First-principles data

Calculations on aluminum antimonide (+1% biaxial strain in the (001) plane) with PBE+SOC yield a mean atomic volume of 30.6 Å³/atom. As measured, unstrained AlSb (F-43m) has a volume of 28.86 Å³/atom (diffraction).
With PET-MAD-S 1.6+D3(BJ) (machine-learned potential), we obtain for 2H-MoSSe (-1% biaxial strain in the (0001) plane) a mean atomic volume of 18.8 Å³/atom.
Calculations on CaCu5 (P6/mmm) with DFT-r2SCAN yield a mean atomic volume of 14.7 Å³/atom.
With DFT (LDA), we obtain for rock-salt lanthanum monoselenide a mean atomic volume of 26.8 Å³/atom. In the lab, it shows a volume of 27.65 Å³/atom (diffraction).
Calculations on B2 MoW (Pm-3m) with LAK yield a mean atomic volume of 16.4 Å³/atom.
Calculations on Nb2AlC MAX phase (P63/mmc) (-4.5% biaxial strain in the (10-10) plane) with DFT-PBEsol yield a mean atomic volume of 13.5 Å³/atom.
Calculations on molybdenum diphosphide (P6/mmm, No. 191) with DFT-r2SCAN yield a mean atomic volume of 13.8 Å³/atom.
Calculations on theta-TaN (P-6m2) (+2.25% uniaxial strain along [1-100]) with DFT-r2SCAN yield a mean atomic volume of 10.9 Å³/atom. Measurements on unstrained TaN (P-6m2) find a volume of 10.78 Å³/atom (diffraction).
With DFT-PBE, we obtain for CuIrNb2 (Pmm2, No. 25) a mean atomic volume of 15.8 Å³/atom.
With DFT-PBEsol, we obtain for NNaSe3 (R-3c, No. 167) a mean atomic volume of 25.8 Å³/atom.
Calculations on MoTaW2 (P4/mmm, No. 123) with PBE+rVV10L yield a mean atomic volume of 16.4 Å³/atom.
With DFT-PBE, we obtain for fcc Ir (Fm-3m) a mean atomic volume of 14.5 Å³/atom. In experiments on it, the volume is 14.15 Å³/atom (diffraction).